DFT results

Sn2GeC [Pmm2]
functional: PBEsol
calculated density: 6.355 g/cm^3
mean nearest-neighbour distance: 2.235 Å
c-axis length: 5.973 Å
mean distance between the carbon site and the 4 closest atoms: 2.150 Å

ahrensite (Fe2SiO4), +1.5% (001) biaxial strain
functional: PET-OMat-S (machine-learned potential)
volume: 10 Å³ per atom
experimental value: unstrained Fe2SiO4 (Fd-3m): volume 9.98 Å³/atom (293 K, diffraction)

ordered W0.6Mo0.4 [I4/mmm]
functional: LAK
near-Fermi-level density of states (DOS, window half-width ≈ 0.2 eV): 0.436 states/eV per atom

WVO4 [Cmmm], AFM, alternating (010) planes
functional: PBE
near-Fermi-level density of states (DOS, window half-width ≈ 0.4 eV): 0.539 states/eV per atom
maximum atom-resolved spin moment: 1.267 μB
relative energy vs. FM start: 37.61 meV per V atom

MoReS4, 2D sheet, strained +1.5% along both in-plane axes
functional: LDA
work function: 4.7 eV

Ti4VCrC4 [C2/m]
functional: LDA
near-Fermi-level density of states (DOS, window half-width ≈ 0.2 eV): 0.570 states/eV per atom

MoMnP2 [P-3m1]
functional: PET-OMat-S (machine-learned potential)
volume: 14 Å³ per atom

SnSSe, 2D sheet, strained +1.2% along both in-plane axes
functional: PBE+D3(BJ)
theoretical min. direct gap: 1.377 eV

CuSb4 [Ccce]
functional: PBE
remark: doubtful
near-Fermi-level density of states (DOS, window half-width ≈ 0.2 eV): 0.434 states/eV per atom

beta-tridymite SiO2 [P6_3/mmc], +1.6% (10-10) biaxial strain
functional: r²SCAN
c-axis length: 8.678 Å
calculated density: 1.935 g/cm^3
mean nearest-neighbour distance: 1.610 Å
shortest center-to-vertex distance in the O coordination polyhedron: 1.605 Å
distance from O to its farthest first-shell neighbor: 1.618 Å
relative change in the (10-10) interplanar spacing: -1.497 %
experimental value: unstrained SiO2 (high tridymite, P63/mmc): density 2.2 g/cm³ (high-temperature form); unstrained SiO2 (high-tridymite, P63/mmc): a = 5.046, c = 8.256 Å (high-temperature hexagonal form)

Ba2ZnBi2 [Ibam], -1.5% (010) biaxial strain
functional: PBE
elastic strain energy: 3.682 meV per atom
mean in-plane stress σ∥ (positive = tensile): -1.039 GPa

MoTe2, sheet, +0.5% biaxial strain in its plane
functional: Stillinger-Weber (force field)
remark: without LO-TO splitting
top zone-centre optical mode: 331 cm^-1